Computed values

Ge₂Si₃Sn (P3m1), +0.75% axial strain in the [11̄00] direction
functional: DFT (LDA)
volume: 22.4 Å³/atom

ordered Si₀.₃₇₅Ge₀.₆₂₅ (Cm), biaxially strained by +0.5% in the (001) plane
functional: DFT-PBEsol
volume: 21.9 Å³/atom

O₆Sb₂W (Aea2), biaxially strained by -2% in the (010) plane
functional: PET-OMat-S (machine-learned potential)
remark: doubtful: it relaxed to a cell whose proportions differ from the given one's by over 8%
volume: 14.1 Å³/atom
measured: unstrained O6Sb2W (P-1): volume 14.04 Å³/atom (295 K, diffraction)

Al₃As₃InN (Cm)
functional: CHGNet 0.3.0 (machine-learned potential)
volume: 21.3 Å³/atom

Fe₈Mo₃Ti (P3m1), -1.5% axial strain in the [0001] direction
functional: EAM (force field)
volume: 13.1 Å³/atom

diruthenium phosphide (Fm3̄m)
functional: PET-OMat-S (machine-learned potential)
volume: 14.2 Å³/atom
measured: Ru2P (Pnma): volume 13.09 Å³/atom (diffraction)

HfPt₂Te₆ (C2/m)
functional: PBE+D3(BJ)
volume: 26.4 Å³/atom

Mg₄S₅Se₃Zn₄ (R3m), biaxially strained by -3% in the (0001) plane
functional: SevenNet-0 (machine-learned potential)
volume: 22.1 Å³/atom

ordered Na₁.₅Li₁.₅Sb (P3m1)
functional: DFT-PBE
volume: 24.9 Å³/atom

Ir3Te5Se (Cm), +1.6% biaxial strain in the (010) plane
functional: DFT-PBE
volume: 24.4 Å³/atom

rock-salt SnAs (Fm-3m), at 1 GPa
functional: MACE-MPA-0 (machine-learned potential)
volume: 23.6 Å³/atom

LaYTaNbO8 (P2), +1.5% biaxial strain in the (001) plane
functional: DFT-PBEsol
volume: 13.0 Å³/atom

IPZr (P3m1)
functional: DFT (LDA)
volume: 25.4 Å³/atom

Bi₂O₆SiZn (R3)
functional: DFT-PBEsol
volume: 11.4 Å³/atom

AsFe₃P₂Rh₃ (Pm)
functional: DFT-PBE
volume: 13.0 Å³/atom

SnC (P63mc)
functional: DFT (r2SCAN)
volume: 16.0 Å³/atom